We ran PET-OMAD-S (machine-learned potential) on tetragonal Sc3B2N5 (I4/mmm) and found that its lowest optical phonon at the zone centre (negative if imaginary) is -671.8 cm⁻¹.
When orthorhombic BN (boron nitride) (Fmm2) (uniaxial [100] strain of -2.4%) is calculated with rVV10, the mean electron mass is 0.47 electron masses.
We ran DFT (PBEsol) on Pt2Ni6GeSi3 (Pm) and found that its volume is 12 Å³ per atom.
When hexagonal Pd4GeSi (P-6m2) (P = 3 GPa) is calculated with DFT (PBE), the change in volume is -1.831 %.
We ran BLYP on rhombohedral NiCo3Ge4 (R3) (remark: doubtful: the k-mesh, or the interpolation on it, may be too coarse) and found that its density of states within about 0.2 eV of the Fermi level is 0.478 states/eV per atom.
We ran DFT (r2SCAN) on CsNO (Amm2) (remark: without LO-TO splitting) and found that its top optical phonon is 1484 cm⁻¹.
Experimentally, unstrained GaP (F-43m) has a smallest direct gap of 2.78 eV (298 K, at zone centre). When rhombohedral GaP (gallium phosphide) (R-3m) (under biaxial strain of +2% in the (11-20) plane) is calculated with HSE06@PBE, the theoretical smallest direct gap is 1.873 eV.
When tetragonal FeMoCa2Si2 (P-4m2) (P = 1.5 GPa) is calculated with DFT (PBEsol), the volume is 19 Å³ per atom.
We ran DFT (PBEsol) on tetragonal Ni2CoMo2 (I4mm) (using the Fe2CoNi2 cell parameters) and found that its density of states within about 0.2 eV of the Fermi level is 0.962 states/eV per atom, its spin polarisation near the Fermi level is -46.37 % and its largest spin moment on one atom is 1.012 μB.
We ran DFT (PBE) on In4SbP3 (P-43m) (remark: without LO-TO splitting) and found that its top optical phonon is 284 cm⁻¹.
When tetragonal Zn4GeSiO8 (I-4) (uniaxial [001] strain of +0.75%) is calculated with GLLB-SC, the theoretical smallest direct gap is 4.755 eV.
We ran DFT (PBE) on monoclinic RbCsCl8 (Pc) (under biaxial strain of +1.5% in the (100) plane) (remark: doubtful) and found that its lattice constant a is 9.254 Å, its lattice constant c is 10.49 Å, its shortest distance from Cs to its first shell of neighbours is 3.499 Å and its longest distance from Cs to its first shell of neighbours is 4.427 Å.
When spinel Ni3O4 is calculated with DFT-LDA, the volume is 9 Å³ per atom.
Experiment gives SnSe2 (P-3m1) a density of 6.01 g/cm³ (trigonal) and a = 3.81, c = 6.133 Å (hexagonal layered, powder X-ray diffraction). We ran PBE+D3(BJ) on 1T-tin diselenide and found that its density is 5.985 g/cm³, its mean distance to the nearest neighbour is 2.731 Å, its lattice constant a is 3.842 Å, its lattice constant c is 6.004 Å and its mean distance from the Se site to its 3 nearest neighbours is 2.731 Å.
When hexagonal ZnMgO2 (P-6m2) (uniaxial [0001] strain of +1.6%) is calculated with rigid-ion Morse (force field) (remark: without LO-TO splitting), the top optical phonon is 610 cm⁻¹.
When a sheet of GeBi2Te4 (+1% biaxial strain in its plane) is calculated with DFT (PBEsol), the mean distance to the nearest neighbour is 3.016 Å, the height between the outermost atoms is 10.82 Å, the shortest distance from Ge to its first shell of neighbours is 2.985 Å and the longest distance from Ge to its first shell of neighbours is 2.985 Å.
When tetragonal In2AsSb (P-4m2) is calculated with MACE-MPA-0 (machine-learned potential) (remark: without LO-TO splitting), the top optical phonon is 194 cm⁻¹.
When monoclinic AlGa2P2Sb (Cm) is calculated with DFT (r2SCAN), the theoretical smallest direct gap is 1.202 eV.
We ran PBE0@PBE on rhombohedral Sn2ZnCdO6 (R3) (under biaxial strain of -1% in the (0001) plane) and found that its theoretical band gap is 3.5 eV.
When hexagonal Pd3Co (P6_3/mmc) is calculated with DFT (r2SCAN), the density is 11.04 g/cm³, the mean distance to the nearest neighbour is 2.679 Å, the lattice constant a is 5.421 Å, the lattice constant c is 4.468 Å and the mean distance from the Pd site to its 12 nearest neighbours is 2.722 Å.
We ran DFT (r2SCAN) on Ag2V2O3Se3 (R3) (at 4 GPa) and found that its density of states within about 0.2 eV of the Fermi level is 0.296 states/eV per atom, its spin polarisation near the Fermi level is 61.48 % and its largest spin moment on one atom is 0.990 μB.
We ran GLLB-SC on ZnCdSeTe (Pmm2) (-2% uniaxial strain along [010]) and found that its theoretical band gap is 1.3 eV.
We ran PBE+D3(BJ) on trigonal VNb3Se8 (P3m1) (shear strain of +1.12% between the [0001] and [1-100] directions) and found that its mean distance to the nearest neighbour is 2.564 Å, its shortest distance from Se to its first shell of neighbours is 2.492 Å and its longest distance from Se to its first shell of neighbours is 2.595 Å.
When tetragonal TiZrSr2O6 (P4/mmm) is calculated with AM05 (remark: doubtful), the hole mass (harmonic mean over directions) is 1.379 m_e.